{"formula": "RaV2F6", "sg": "P-31m, #162", "xc": "r2SCAN+U shifted to the HSE06 gap", "threshold energy for direct absorption of 1 per micrometer [eV]": 5.04, "calculated absorption onset relative to the band gap [eV]": 1.98, "threshold energy for direct absorption of 10 per micrometer [eV]": 5.96, "direct absorption coefficient at 589 nm [per μm]": 0.00, "maximum theoretical PV efficiency for a 0.5-micrometer-thick absorber (direct absorption only) [%]": 0.1}
{"formula": "HfZr5Rh6", "sg": "C2/m, #12", "xc": "r²SCAN", "bulk modulus K [GPa]": 176}
{"formula": "Y4RhIr2", "sg": "R-3m", "case": "193Ir Mössbauer spectrum", "xc": "r²SCAN", "δ(Ir) relative to metallic Ir [mm/s]": 2.31}
{"formula": "BaSr2CrF8", "sg": "P-1", "xc": "r2SCAN+U", "absolute value of the nuclear quadrupole coupling constant of strontium [MHz]": 23.9, "Sr NQR frequency ν_NQR (highest line) [MHz]": 3.90, "principal EFG component Vzz at the Cr site [×10²¹ V/m²]": 1.82, "EFG asymmetry parameter η at the Cr site": 0.43, "absolute value of the nuclear quadrupole coupling constant of chromium [MHz]": 6.60, "Cr NQR frequency ν_NQR (highest line) [MHz]": 3.40}
{"formula": "K3Sr2UO6", "sg": "C2/m", "xc": "r2SCAN+U", "saturation magnetization [T]": 0.055}
{"formula": "LiMnOsO6", "sg": "C2, #5", "xc": "r2SCAN shifted to the HSE06 gap", "calculated absorption onset relative to the band gap [eV]": 0.02, "threshold energy for direct absorption of 10 per micrometer [eV]": 1.72, "direct absorption coefficient at 589 nm [per μm]": 7.2, "maximum theoretical PV efficiency for a 0.5-micrometer-thick absorber (direct absorption only) [%]": 29.2}
{"formula": "V2WO6", "sg": "P4_2/mnm, #136", "xc": "r2SCAN+U", "volume per atom [Å³ per atom]": 11, "measured": "volume = 10.54 Å³/atom (diffraction)"}
{"formula": "Sr2CuGe2Si", "sg": "Fmmm, #69", "xc": "r²SCAN", "volume-normalized absorption cross section of a small nanosphere in water (400–700 nm) [μm²/μm³]": 11, "volume-normalized absorption cross section of a small nanosphere in water (700–1350 nm) [μm²/μm³]": 5.6}